[HSE06] Zr3SnO8 (space group P-1): calculated bandgap = 4.89 eV
[HSE06] Cu₄SnP₁₀ (space group R3m): calculated bandgap = 1.05 eV
[r2SCANh] Be₂GeSiP₄ (space group I-4): calculated bandgap = 1.59 eV
[r2SCANh] Bi₃ScSi₆O₁₈ (space group P3): calculated bandgap = 4.97 eV
[HSE06] BaSnTeO₆ (space group P312): calculated bandgap = 4.58 eV
[HSE06+D3] AlAsO3 (space group Pnma): calculated bandgap = 4.89 eV
[HSE06] Al₂Se₃ (space group R-3m): calculated bandgap = 1.11 eV [expt.: Al2Se3 (α): band gap = 3.1 eV]
[r²SCAN] NiBe₇Sn₈As₁₆ (space group I-4): calculated bandgap = 0.10 eV
[r2SCAN+D4] W3MoS8 (space group P-6m2): calculated bandgap = 0.95 eV [expt.: Mo0.25W0.75S2 (alloy, P63/mmc): optical gap = 1.9 eV (1 layer, reflectance contrast at room temperature)]
[HSE06] MgAl10O16 (space group R3m): calculated bandgap = 6.61 eV
[HSE06] BiSb3Te3 (space group R-3m): calculated bandgap = 0.00 eV
[G0W0 with spin-orbit coupling] BiInO3 (space group Pna21): calculated bandgap = 4.01 eV
[r2SCAN+rVV10] NiPtF₆ (space group R-3): calculated bandgap = 2.20 eV
[HSE06] Hg₅In₂S₈ (space group I-4m2): calculated bandgap = 1.30 eV
[evGW0] Ge₂SeS (space group Pmc2₁): calculated bandgap = 1.77 eV [expt.: Ge2SeS (alloy, Pnma): band gap = 1.28 eV (optical absorption)]
[G0W0 with spin-orbit coupling] AuO (space group C2/m): calculated bandgap = 0.74 eV
[r²SCAN] Zn3BeSe4 (space group P-43m): calculated bandgap = 2.46 eV
[r²SCAN] A15 Nb₃Sn: calculated bandgap = 0.00 eV [expt.: band gap = 0 eV (A15, a metal, no gap)]
[HSE06] Zn₈Ge₈Sb₁₅As (space group C2): calculated bandgap = 0.46 eV
[HSE06] Mg₂Cd₂TeSe₃ (space group C2): calculated bandgap = 2.39 eV
[HSE06+D3] Zn2TeO5 (space group C2/c): calculated bandgap = 3.37 eV
[HSE06] PtC₂O₄N₃H₈Cl₂ (space group P-1): calculated bandgap = 4.21 eV
[HSE06] La₂CoO₄ (space group P4₂/ncm): calculated bandgap = 2.93 eV
[PBEsol] Zr₃AlC (space group Cmcm): calculated bandgap = 0.00 eV